Calculated properties

Within r2SCAN, a Ga dopant on an Al site (GaAl) (next to 8 Al, 2 Sc and 2 Ti) in ScTiAl6 (P4/mmm, No. 123) (1 out of 24) is found to have a unit cell dimension a of 4.022 angstrom, a length of lattice vector c of 8.022 angstrom, an average of the 12 shortest interatomic distances from the doping site of 2.843 angstrom and a change in average atomic volume of -0.142 %.
InGa7Te2Se6 (P1) was studied in rVV10, where its unit cell dimension a equals 3.961 angstrom, its cell length b equals 6.840 angstrom and its length of lattice vector c equals 16.99 angstrom.
Within r2SCAN, a Na dopant on a Ga site (NaGa) (site 1 of 3) in Ga7Te10 (R32, No. 155) (1 out of 14) is found to have a unit cell dimension a of 14.73 angstrom, a length of lattice vector c of 18.07 angstrom, an average of the 4 shortest interatomic distances from the doping site of 3.158 angstrom and a change in average atomic volume of 2.205 %.
Within r2SCAN, a Cl dopant on a S site (ClS) (site 2 of 3) in Bi3PS3 (P2_1/m, No. 11) (1 out of 12) is found to have a unit cell dimension a of 8.039 angstrom, a cell length b of 4.166 angstrom, a length of lattice vector c of 11.51 angstrom, an average of the 3 shortest interatomic distances from the doping site of 2.960 angstrom and a change in average atomic volume of -1.062 %.
Within r2SCAN, a Cu dopant on a Mg site (CuMg) (site 1 of 2) in ordered Mg0.4Cd0.6S (R3m, No. 160) (1 out of 8) is found to have a unit cell dimension a of 4.091 angstrom, a length of lattice vector c of 49.74 angstrom, an average of the 4 shortest interatomic distances from the doping site of 2.346 angstrom and a change in average atomic volume of -1.085 %.
Within HSE06, K4Au2PBi (Amm2, No. 38) is found to have a unit cell dimension a of 6.650 angstrom, a cell length b of 10.34 angstrom, a length of lattice vector c of 7.631 angstrom, a density ρ of 5.003 g/cm^3, a ⟨dNN⟩ of 2.952 angstrom and a mean separation ⟨d⟩ between bismuth and its 2 closest neighbors of 2.751 angstrom.
A Cl dopant on a S site (ClS) in Hg2ZnSTe2 (I-4m2, No. 119) (1 out of 5) was studied in r2SCAN, where its unit cell dimension a equals 4.432 angstrom, its length of lattice vector c equals 18.69 angstrom, its average of the 4 shortest interatomic distances from the doping site equals 2.992 angstrom and its change in average atomic volume equals 2.471 %.
Co2HfCSi (Cmcm, No. 63) was studied in r2SCAN, where its unit cell dimension a equals 3.415 angstrom, its cell length b equals 10.53 angstrom and its length of lattice vector c equals 6.538 angstrom.
AuIn (P21/m) was studied in PBEsol, where its unit cell dimension a equals 3.599 angstrom, its cell length b equals 4.300 angstrom, its length of lattice vector c equals 5.609 angstrom, its density ρ equals 12.65 g/cm^3, its ⟨dNN⟩ equals 2.788 angstrom and its mean separation ⟨d⟩ between indium and its 6 closest neighbors equals 2.889 angstrom.
A Se dopant on a Ge site (SeGe) in stannite Cu2HgGeS4 (1 out of 5) was studied in r2SCAN, where its unit cell dimension a equals 5.488 angstrom, its length of lattice vector c equals 10.70 angstrom, its average of the 4 shortest interatomic distances from the doping site equals 2.478 angstrom and its change in average atomic volume equals 1.219 %.
X2-Y2SiO5 (C2/c) was studied in r2SCAN, where its unit cell dimension a equals 14.44 angstrom, its cell length b equals 6.741 angstrom, its length of lattice vector c equals 10.43 angstrom and its lattice angle β of the conventional cell equals 122.2 °. In experiments on it, a = 14.406, b = 6.728, c = 10.421 Å (diffraction, on the paper's own axes).
A Ba dopant on a K site (BaK) in RbK2I3 (Immm, No. 71) (1 out of 10) was studied in r2SCAN, where its unit cell dimension a equals 5.081 angstrom, its cell length b equals 7.210 angstrom, its length of lattice vector c equals 15.28 angstrom, its average of the 6 shortest interatomic distances from the doping site equals 3.523 angstrom and its change in average atomic volume equals 0.002 %.
Within r2SCAN+rVV10, a C dopant on a S site (CS) (2-fold site) in stibnite Sb2S3 (1 out of 24) is found to have a unit cell dimension a of 11.47 angstrom, a cell length b of 3.804 angstrom, a length of lattice vector c of 11.22 angstrom, an average of the 2 shortest interatomic distances from the doping site of 2.173 angstrom and a change in average atomic volume of -0.877 %.
In5AlAs2Sb4 (Pmm2, No. 25) was studied in PBEsol, where its unit cell dimension a equals 5.485 angstrom, its cell length b equals 5.799 angstrom and its length of lattice vector c equals 9.261 angstrom.
Within r2SCAN, LiCa2NSe (C2/m, No. 12) is found to have a unit cell dimension a of 6.799 angstrom, a cell length b of 6.799 angstrom, a length of lattice vector c of 4.008 angstrom, a density ρ of 3.228 g/cm^3, a ⟨dNN⟩ of 2.389 angstrom and a mean separation ⟨d⟩ between lithium and its 2 closest neighbors of 2.004 angstrom.
Within PBEsol, an In dopant on a Mg site (InMg) in MgLa5Sc2 (I4mm, No. 107) (1 out of 4) is found to have a unit cell dimension a of 6.931 angstrom, a length of lattice vector c of 9.941 angstrom, an average of the 12 shortest interatomic distances from the doping site of 3.408 angstrom and a change in average atomic volume of -0.458 %.
Within r2SCAN, a Sb dopant on a Te site (SbTe) in Cd2HgSe2Te (P3m1, No. 156) (1 out of 4) is found to have a unit cell dimension a of 4.414 angstrom, a length of lattice vector c of 10.96 angstrom, an average of the 4 shortest interatomic distances from the doping site of 2.735 angstrom and a change in average atomic volume of -0.645 %.
Y2Ge3 (Immm, No. 71) was studied in r2SCAN, where its unit cell dimension a equals 4.060 angstrom, its cell length b equals 6.417 angstrom, its length of lattice vector c equals 8.367 angstrom, its density ρ equals 6.029 g/cm^3, its ⟨dNN⟩ equals 2.776 angstrom and its shortest interatomic distance equals 2.541 angstrom.
Cr substituting for Cu in RaCuB2O5 (C2) (1 in 6) was studied in r2SCAN, where its unit cell dimension a equals 6.568 angstrom, its cell length b equals 9.250 angstrom, its length of lattice vector c equals 4.162 angstrom, its average of the 4 shortest interatomic distances from the doping site equals 1.986 angstrom and its change in average atomic volume equals 0.366 %.
MgAg4Al2 (R-3m, No. 166) was studied in r2SCAN, where its unit cell dimension a equals 4.511 angstrom and its length of lattice vector c equals 21.02 angstrom.
Within r2SCAN+D3(BJ), ordered GaTe0.375Se0.5S0.125 (Pm, No. 6) is found to have a unit cell dimension a of 6.646 angstrom, a cell length b of 3.862 angstrom and a length of lattice vector c of 16.54 angstrom.
Within r2SCAN, a Zn dopant on an Al site (ZnAl) (site 1 of 2) in RuNiCu2Al4 (Amm2, No. 38) (1 out of 16) is found to have a unit cell dimension a of 3.024 angstrom, a cell length b of 5.737 angstrom, a length of lattice vector c of 11.69 angstrom, an average of the 14 shortest interatomic distances from the doping site of 2.718 angstrom and a change in average atomic volume of -0.060 %.
Within HSE06, PbSnSSe (R3m, No. 160) is found to have a unit cell dimension a of 4.231 angstrom, a length of lattice vector c of 41.95 angstrom, a density ρ of 6.695 g/cm^3, a ⟨dNN⟩ of 2.911 angstrom and a shortest interatomic distance of 2.843 angstrom.
thortveitite-type In2Ge2O7 was studied in r2SCAN, where its unit cell dimension a equals 6.700 angstrom, its cell length b equals 8.825 angstrom and its length of lattice vector c equals 4.944 angstrom. In the lab, In2Ge2O7 (C2/m) shows a = 6.647, b = 8.773, c = 4.918 Å (300 K, X-ray diffraction, on the paper's own axes).
ordered Cd0.4Hg0.4Zn0.2S (Cm, No. 8) was studied in r2SCAN, where its unit cell dimension a equals 13.58 angstrom, its cell length b equals 4.082 angstrom and its length of lattice vector c equals 10.05 angstrom.
A sheet of CrPO5 was studied in r2SCAN, where its unit cell dimension a equals 5.790 angstrom and its thickness excluding van der Waals radii equals 5.827 angstrom.
A P dopant on a Te site (PTe) in Ag2ZnSnS3Te (P1, No. 1) (1 out of 4) was studied in r2SCAN, where its unit cell dimension a equals 5.606 angstrom, its cell length b equals 5.603 angstrom, its length of lattice vector c equals 7.312 angstrom, its average of the 4 shortest interatomic distances from the doping site equals 2.433 angstrom and its change in average atomic volume equals -2.171 %.
Within r2SCAN, MgCu2Zn10 (P-1, No. 2) (remark: doubtful: the k-mesh, or the interpolation on it, may be too coarse) is found to have a unit cell dimension a of 5.042 angstrom, a cell length b of 6.437 angstrom and a length of lattice vector c of 6.649 angstrom.
Within r2SCAN, ordered In0.5Ga0.25Al0.25Te (I-42m, No. 121) is found to have a unit cell dimension a of 8.580 angstrom and a length of lattice vector c of 6.768 angstrom.
Within r2SCAN+D3(BJ), ordered Hf0.75Zr0.25S1.75Se0.25 (P3m1, No. 156) is found to have a unit cell dimension a of 3.655 angstrom and a length of lattice vector c of 23.64 angstrom.
Within r2SCAN, a Ge dopant on a Co site (GeCo) in Heusler MnCo2Sn (1 out of 16) is found to have a unit cell dimension a of 6.022 angstrom, an average of the 8 shortest interatomic distances from the doping site of 2.730 angstrom and a change in average atomic volume of 3.612 %.
Within r2SCAN, CoAl2 (P4/mmm, No. 123) is found to have a unit cell dimension a of 4.086 angstrom and a length of lattice vector c of 2.627 angstrom.